DFT results

| Formula | Symmetry | System | Functional | Remark | Result | experimental value |
|---|---|---|---|---|---|---|
| tetragonal AlRu2Mo | P4/mmm, no. 123 | (110) facet, thickness t = 6.3 Å | vdW-DF3-opt1 | - | density of states within about 0.2 eV of the Fermi level 0.907 states/eV per atom | - |
| ZnCd3Hg6S2Te8 | Cm | - | GGA-PBEsol | - | energy of mixing from Cd2Hg3STe4 and Zn2Hg3STe4 in the R3m structure -11.04 meV/atom | - |
| trigonal lead diiodide | P3m1, no. 156 | two-dimensional crystal, number of layers: 2 | r2SCAN+rVV10 | - | computed smallest direct gap 2.865 eV | PbI2 (R-3m): band gap = 2.8 eV (film, 2 layers, scanning tunnelling spectroscopy) |
| In2Ga4As3Sb3 | P31m | - | GGA-PBEsol | without LO-TO splitting | highest zone-center phonon frequency 242 cm⁻¹ | - |
| rhombohedral SnMgSi2O6 | R3, no. 146 | two-dimensional crystal, 1-layer slab | r2SCAN+D3(BJ) | - | formation energy -2.54 eV per atom | - |
| orthorhombic HgCd2S2Se | Imm2, no. 44 | - | GGA-PBEsol | - | volume 26.0 Å³ per atom | - |
| orthorhombic Sc2SbSe | Pnma, no. 62 | (100) facet, thickness t = 16.9 Å | GGA-PBEsol | - | work function 4.16 eV | - |
| IrRuO4 | P21/c | - | DFT-LDA | - | density of states within about 0.4 eV of the Fermi level 0.567 states/eV per atom | - |
| tetragonal SnIrCa | P4/nmm, no. 129 | (100) facet, thickness t = 4.4 Å | WC | - | density of states within about 0.2 eV of the Fermi level 0.879 states/eV per atom | - |
| L12 Pd3Fe | - | Rh_Pd center, substituted fraction x = 1/24 | DFT-LDA | - | density of states within about 0.4 eV of the Fermi level 1.033 states/eV per atom; spin polarisation near the Fermi level -48.80 %; largest spin moment on one atom 3.250 μB | - |
| hexagonal Zn6AgCu5Sr6 | P-6, no. 174 | - | r²SCAN | doubtful: the cell and its end members may not have kept one structure | energy of mixing from SrAgZn and SrCuZn in the P-62m structure -1.445 meV/atom | - |
| trigonal Hg2K2AsSb | P3m1, no. 156 | (11-20) facet, thickness t = 4.7 Å | r²SCAN | - | ionization potential 3.43 eV | - |
| monoclinic Zr5ScN6 | C2/m, no. 12 | - | GAM | - | density of states within about 0.4 eV of the Fermi level 0.324 states/eV per atom | - |
| hexagonal PbFrCO3F | P-6m2, no. 187 | (11-20) facet, thickness t = 13.5 Å | N12-SX | - | electron affinity 1.41 eV | - |
| rhombohedral CrSrF6 | R-3m, no. 166 | (11-20) facet, thickness t = 7.1 Å | HSE | - | net magnetic moment 0.25 μB per atom | - |
| tetragonal InRu2Ta | P4/mmm, no. 123 | (110) facet, thickness t = 9.0 Å | HSE | - | computed band gap 0.00 eV | - |